SevenNet-0 (machine-learned potential) gives Zr₂TaRuO₈ [Imm2, no. 44] a Debye characteristic temperature from elastic data of 442.4 K.

PBEsol gives ZrWC [P3m1, no. 156] a cell parameter a of 3.116 Å and a length of lattice vector c of 5.041 Å.

PBEsol predicts that a Cd(In) center in InGaAlP₃ [P3m1, no. 156] (ε_biaxial = +1%, strain plane (0001) in the ordered-cell basis, doping level 1/4) has a cell parameter a of 3.995 Å, a length of lattice vector c of 9.678 Å, an average distance from the impurity site to the 4 nearest atoms of 2.506 Å and an atomic volume change ΔΩ/Ω_0 of 0.302 %.

PBE gives a N(O) center in InGaO₃ [R3̄, no. 148] (1 out of 24) a net μ_spin per cell of 1 μB and a largest local magnetic moment (spin contribution) of 0.560 μB.

r2SCAN gives a Vac(O)⁰ center (next to 1 Si and 2 Ti) in titanium orthosilicate [Pnc2, no. 30] (24-atom simulation cell) a theoretical largest energy gap near the Fermi level of 1.627 eV and a theoretical energy separation between the highest filled and lowest empty states of 0.945 eV.

PBEsol predicts that body-centered cubic niobium metal has a density of states N(E) averaged over approximately E_F ± 0.2 eV of 1.475 states/eV per atom and an average electron speed at the Fermi level of 5.752 10⁵ m/s.

PBE+D3 predicts that the (010) surface of Cd2SnO4 [Pbam] (14.9 Å film) has a theoretical minimum direct energy gap of 0.584 eV.

MACE-MPA-0 (machine-learned potential) gives normal spinel zinc orthostannate a bulk elastic modulus of 153 GPa. In the lab, it shows a bulk modulus of 150 GPa (inverse cubic spinel, 300 K, high-pressure synchrotron powder XRD).

PBE predicts that the (110) face of fcc indium (8.5 Å thick layer) (remark: doubtful) has a density of states N(E) averaged over approximately E_F ± 0.2 eV of 0.445 states/eV per atom.

LAK gives Co₃Ni₂Cu [P3̄m1, no. 164] (remark: doubtful: it includes the strain energy of another functional's geometry) a formation enthalpy of 0.02 eV per atom.

LDA gives a (110) thin film of WGeSi (about 9 Å thick, with tantalum in place of the outermost germanium) a theoretical energy gap of 0.00 eV.

PBEsol gives MnP-type NiSi [Pnma] a formation enthalpy of -0.59 eV per atom. Experimentally, NiSi (Pnma) has a formation enthalpy of -89.6 kJ/mol, or -0.464 eV/atom (298 K).

PBE predicts that a Vac(Pt)⁰ center in PtTe [R3̄m, no. 166] (28-atom simulation cell) has a density of states N(E) averaged over approximately E_F ± 0.4 eV of 0.499 states/eV per atom.

PBEsol predicts that the (112̄0) face of bismuth antimonide [R3m, no. 160] (11.0 Å thick layer) (remark: doubtful: it includes the strain energy of another functional's geometry) has a surface energy σ of 0.51 J m-2.

PBE predicts that the (0001) face of Fe₄CoNi₂ [R3̄m, no. 166] (5.7 Å thick layer) has a surface energy σ of 2.08 J m-2.

PBE predicts that a Cuᵢ⁰ center in GeSi₄ [Cm, no. 8] (Si-rich case, periodic cell with 30 atoms) has a formation enthalpy of 1.52 eV.

PBE0@PBE gives a neutral Te vacancy (next to 3 Bi and 3 Ge) in a sheet of GeBiSbTe4 (28-atom cell) (remark: doubtful: the step to a band edge, which was taken from another method's bands, may not hold here) a VBM depth below vacuum of 5.49 eV.

r2SCAN gives PdNiGe₂ [Pmc2₁, no. 26] a cell volume per atom of 14.7 Å³ per atom.

PBE predicts that the (112̄0) face of Ga₃NAs₂ [P3m1, no. 156] (3.7 Å thick layer) has a surface energy σ of 0.20 J m-2.

HSE06 gives an O(F) center (site 2 of 4) in Mg₃NiF₈ [P2/m, no. 10] (6.25% O doping) (remark: doubtful) a theoretical largest energy gap near the Fermi level of 3.344 eV.

optB88-vdW gives a two-dimensional crystal of SbInSeTe₂ (remark: doubtful) an EA of 4.32 eV.

PET-OMat-S (machine-learned potential) gives the (112̄0) face of Hg₄ZnSe₅ [R3m, no. 160] (8.5 Å thick layer) a surface energy σ of 0.11 J m-2.

PBEsol predicts that the (112̄0) face of Ga₂Al₃As₅ [R3m, no. 160] (8.1 Å thick layer) has a VBM depth below vacuum of 5.14 eV.

r2SCAN predicts that a sheet of Mo4S6TeSe has a theoretical energy gap of 1.74 eV.

PET-OMAD-S+D3(BJ) (machine-learned potential) gives SnGeSe4 [C2/m] a cell volume per atom of 21.9 Å³ per atom.

LDA gives the (10-10) surface of In2Bi [P63/mmc] (9.5 Å film) a work function φ of 4.19 eV.

PBEsol gives Rh₅PtB₆ [R32, no. 155] a cell parameter a of 5.926 Å and a length of lattice vector c of 11.95 Å.

PBE0@PBE gives the (010) surface of HgP4 [P21/c] (7.8 Å film) a theoretical energy gap of 1.68 eV.

PBE gives NaAgCl₂ [P2/m, no. 10] a cell parameter a of 6.843 Å, a cell length b of 4.019 Å and a length of lattice vector c of 9.816 Å.

PET-OMAD-S (machine-learned potential) predicts that the (101̄1) face of mitrofanovite Pt₃Te₄ (6.9 Å thick layer) has a surface energy σ of 0.73 J m-2.

PBE gives the (11-20) surface of SrHfCO [R3m] (5.2 Å film) a theoretical energy gap of 0.38 eV.

r2SCAN+D3(BJ) gives WMoSe₂S₂ [P3m1, no. 156] a Hill shear modulus of 40.82 GPa, a Hill Young's modulus E_H of 98.96 GPa, an energy of mixing ΔE_mix (reference states: WMoSe₄ and WMoS₄, both in space group P6̄m2) of 6.353 meV per atom and a Poisson's ratio (Voigt–Reuss–Hill average) of 0.212.